Computed values

## Al2Ca3Na2F14 (I213)
r2SCAN+rVV10 results
mean atomic volume: 12 A^3/atom
measured: volume = 12.85 Å³/atom (diffraction)